Calculated properties

## Ag5Cu3 (P2/m), +1.6% biaxial strain in the (001) plane
PBEsol results
atomic volume: 14.9 Å3/atom

## NS (P21/c)
r2SCAN+D3(BJ) results
atomic volume: 16.3 Å3/atom

## Al8W (I4/mmm)
SG4 results
atomic volume: 15.7 Å3/atom

## AuNi2Zn (I4/mmm), -2.25% biaxial strain in the (001) plane
r²SCAN results
atomic volume: 12.7 Å3/atom

## AuPt9Sn2 (P4/mmm), +1% biaxial strain in the (001) plane
PBEsol results
atomic volume: 16.0 Å3/atom

## Hf2S10Sn2Zr (P-3m1)
rev-vdW-DF2 results
atomic volume: 22.5 Å3/atom

## O8Sr2Zr3 (C2/m), at 8 GPa
r2SCAN+D3(BJ)-ATM results
atomic volume: 14.4 Å3/atom

## beta-MoSi2 (P6222), +1.6% biaxial strain in the (10-10) plane
PBEsol results
atomic volume: 13.6 Å3/atom
experiment: unstrained MoSi2 (I4/mmm): volume 13.42 Å³/atom (diffraction)

## Re3Ru (P21/m)
r²SCAN results
atomic volume: 14.5 Å3/atom

## AsLu4Te3 (Cmmm)
PBEsol results
atomic volume: 25.5 Å3/atom

## SSb (C2/m)
rVV10 results
atomic volume: 27.6 Å3/atom

## Pt7Zr (Fm-3m), -1.5% uniaxial strain along [111]
EAM (force field) results
atomic volume: 16.1 Å3/atom

## Bi4P4S3Se8Te (Pm)
rev-vdW-DF2 results
atomic volume: 25.6 Å3/atom

## CaInSi2Zn (I-4m2)
PBEsol results
atomic volume: 20.5 Å3/atom

## B2CaS6Y (R-3), at 2 GPa
CHGNet 0.3.0 (machine-learned potential) results
remark: doubtful: it relaxed to a cell whose proportions differ from the given one's by over 8%
atomic volume: 21.4 Å3/atom

## Ag2BrCl3Cs3I (I-4m2)
HSE06 results
atomic volume: 39.9 Å3/atom

## Ti5In3 (Cmmm)
LDA results
atomic volume: 17.4 Å3/atom

## TiAl3-type Pd3In (I4/mmm)
WC results
atomic volume: 15.8 Å3/atom

## Mg3O6Sc2 (R3m)
HSEsol results
atomic volume: 11.9 Å3/atom

## FeRhZr2 (Fm-3m)
MACE-MPA-0 (machine-learned potential) results
atomic volume: 17.3 Å3/atom

## SnGe4S3Te2 (R3m), +0.8% biaxial strain in the (0001) plane
PET-OMAD-S (machine-learned potential) results
atomic volume: 23.0 Å3/atom

## BiSc4Te3 (Pmmm)
PBEsol results
atomic volume: 24.9 Å3/atom

## C8H9NSe (P-1), at 0.5 GPa
r2SCAN+D3(BJ) results
atomic volume: 9.8 Å3/atom

## gamma-SeO2 (Pmc21)
rev-vdW-DF2 results
atomic volume: 14.2 Å3/atom
experiment: SeO2 (P42/mbc): volume 14.75 Å³/atom (286 K, diffraction)